CsCl-type LuPd / r2SCAN / average volume per atom 20.1 A^3/atom [experiment: volume 19.91 Å³/atom (diffraction)]